DFT results

Compound  Space group  System  experimental value  Theory  Remark  Result
Janus SnSSe  P3m1  -  -  PBE+D3(BJ)  -  average volume per atom 23.9 Å³/atom
Sn2GeSi  -  (010) film, about 8 Å thick (on the ordered crystal's own axes), with As for the outermost Ge  -  PBEsol  -  vacuum work function 4.36 eV
ordered Sn0.5Ge0.5Se2  P2/m, no. 10  2D slab, 4 layers thick  -  PBE+D3(BJ)  -  average nearest-neighbour interatomic distance 2.616 angstrom; vertical height h between the lowest and highest atoms 20.96 angstrom; mean interlayer spacing ⟨d⟩ 5.939 angstrom
Bi2S3  C2/m, no. 12  -  Bi2S3 (Pnma): electron mass = 0.76 m_e (polycrystal, 3.4e+19 carriers per cm³, 295 K)  GLLB-SC  -  electron effective mass m* 0.30 m_0
W2MoSi6  C222, no. 21  (001) slab, slab thickness = 6.6 Å  -  PBE  -  vacuum work function 4.25 eV
InGa2P2As  Imm2  -  -  PBE  -  average volume per atom 23.5 Å³/atom
TaRe  Cmmm, no. 65  (100) slab, slab thickness = 11.0 Å  -  PBE  doubtful: it includes the strain energy of another functional's geometry  γ_surf 3.44 J m-2
rock-salt RbH  Fm-3m  -  optical gap = 4.91 eV (at an unstated temperature, by optical transmission)  PBEsol  -  calculated largest gap near EF 2.695 eV; calculated gap between the highest occupied and lowest unoccupied levels 2.695 eV